Computed values

GGA-PBEsol gives the cesium technetium fluoride CsTcF6 (Fm-3m) a volume of 28.4 Å³/atom.
GGA-PBEsol gives the lead mercury zinc sulfide PbHgZn2S4 (R3m) a volume of 23.8 Å³/atom.
HSE gives NbGa intermetallic (P2_1/m) a volume of 16.4 Å³/atom.
LDA predicts that Cu4Ni2Sn3Sb3 (R32) (+2% biaxial strain in the (11-20) plane) has a volume of 17.9 Å³/atom.
r2SCAN+D3(BJ)-ATM predicts that TiRhAg2Al8 intermetallic (P422) has a volume of 16.8 Å³/atom.
SevenNet-0 (machine-learned potential) gives the strontium ruthenium gallium oxide Sr2RuGaO6 (Fm-3m) (remark: not the ground state) a volume of 12.4 Å³/atom.
GGA-PBEsol gives Ti2MnIn intermetallic (Cmmm) (remark: doubtful: it relaxed to a cell whose proportions differ from the given one's by over 8%) a volume of 15.6 Å³/atom.
SevenNet-l3i5+D3(BJ) (machine-learned potential) gives SOBr2 (P21/m) a volume of 27.1 Å³/atom.
r²SCAN gives Cs2Li4PSb (Pmm2) a volume of 28.6 Å³/atom.
vdW-DF2 predicts that Pd4CuAl3 intermetallic (P4/mmm) has a volume of 15.6 Å³/atom.
r²SCAN predicts that SrSnSSe (P4/mmm) has a volume of 27.8 Å³/atom.
SCAN+rVV10 predicts that the potassium yttrium niobium oxide K3YNb2O8 (P-3m1) has a volume of 17.1 Å³/atom.
rev-vdW-DF2 predicts that BaInGa3 intermetallic (I-4m2) has a volume of 24.4 Å³/atom.
HSE gives Li3CeBi2 intermetallic (P-3m1) a volume of 23.9 Å³/atom. Measurements on it find a volume of 23.63 Å³/atom (200 K, diffraction).
HSE predicts that the yttrium scandium indium nitride YSc2InN4 (Cmmm) (+0.5% isotropic strain within the (001) plane) has a volume of 12.6 Å³/atom.
HSE gives the platinum aluminum silicide Pt5AlSi (P4/mmm) a volume of 15.0 Å³/atom.